Simulation summary

crystal & symmetry & measured & theory & result \\
\hline
Mn$_3$(CO$_3$)$_2$Br$_2$ & P$\bar{3}$ & - & PBE & volumetric mass density 2.78 g cm⁻³; energy above the convex hull of competing phases 104 meV/atom; cohesive energy 4.95 eV atom⁻¹ \\
tetragonal Sr$_2$MgMoO$_6$ & - & band gap = 2.7 eV (powder, diffuse reflectance) & HSE06 & calculated minimum direct energy gap 3.67 eV; volumetric mass density 5.31 g cm⁻³; energy above the convex hull of competing phases -17 meV/atom \\